Q: What does PBE0 give for KIn₃As₂Se₂ [No. 115]?
A: The calculated lowest direct bandgap is 1.760 eV.

Q: What does rev-vdW-DF2 give for gallium monosulfide [No. 166] ((101̄0) plane strained biaxially by +2%)?
A: The calculated lowest direct bandgap is 1.342 eV.
Experiment gives GaS (3-layer polytype, R-3m) a band gap of 2.55 eV (film, room-temperature photoluminescence).

Q: What does HSE06@PBE give for disodium hexachlorostannate [No. 225]?
A: The calculated lowest direct bandgap is 3.675 eV.

Q: What does r2SCAN meta-GGA give for the potassium gold selenide KAuSe₂ [No. 127]?
A: The calculated lowest direct bandgap is 1.312 eV.

Task: estimate the DD-r²SCANH result for C₅H₇N₁₁O₆ [No. 2] (pressurized to 1 GPa).
Answer: calculated lowest direct bandgap 4.382 eV

Task: estimate the HISS+SOC result for ordered Cd₀.₂₅Hg₀.₇₅Te [No. 121] ((100) plane strained biaxially by +1%).
Answer: calculated lowest direct bandgap 0.292 eV, E_strain 1.339 meV atom⁻¹ and average in-plane stress (σ_xx + σ_yy)/2 (tensile > 0) 0.560 GPa

Task: estimate the PBE0 result for Ag₂In₄BiSbSe₄ [No. 21] (at the lattice parameters of Ag₂In₄BiSbTe₄).
Answer: calculated lowest direct bandgap 0.372 eV

Task: estimate the DFT-LDA result for thortveitite-type magnesium diarsenate.
Answer: calculated lowest direct bandgap 3.445 eV